Compound	Space group	System	Functional	Remark	Calculated lowest direct band-gap energy E_dir [eV]	expt.
Li8PbO6	R-3	+0.8% uniaxial strain along [0001]	PBE0@PBE	-	4.896	-
β-K2CO3	C2/c	-	PBE	-	3.752	-
GaB3N4	C2/m	-	TPSS	-	1.976	-
GeSn3O8	Pmmm	-	HSE06	-	2.508	-
BaCaTi2O6	P4/mmm	-	PBEsol	-	2.121	-
InAlN2	P3m1	+0.5% equibiaxial strain in (0001)	LAK	-	1.640	Al0.5In0.5N (alloy, wurtzite, P63mc): optical gap = 2.56 eV (film, sputtered on sapphire, degenerate n-type 10^20-10^21 cm-3, Burstein-Moss shifted)
WMoS2Se2	P3m1	[11-20]–[0001] shear strain: +2.4%	GFN1-xTB (tight binding)	-	0.928	WMoS2Se2 (alloy, P63/mmc): optical gap = 1.74 eV (nanostructure, UV-Vis absorbance)
AlTaO4	P-4m2	under 2.5 GPa pressure	LAK	-	3.776	-
BaAg2GeS4	I-42m	+3% equibiaxial strain in (001)	PBE	-	0.977	-
Cs2RbTaO8	I-42m	-	PBE	-	3.832	-
RbNbO3	P4mm	-	HSE06@PBE	doubtful: the cells may differ in a second way, such as a distortion that only some of them made, so their differences needn't come from the stated change	4.587	-
Se	P3_121	-	HSE06@PBE	-	1.091	smallest direct gap = 1.95 eV (at an unstated temperature)
Sr2BN2Cl	R-3m	-	PBE	-	2.976	-
BaCaSn2O6	I-42m	-	r2SCANh	-	3.156	-
zinc-blende TiC	F-43m	on the lattice of TaC	PBEsol	-	0.426	-
Li5SbO5	C2/m	-	r2SCAN	-	4.201	-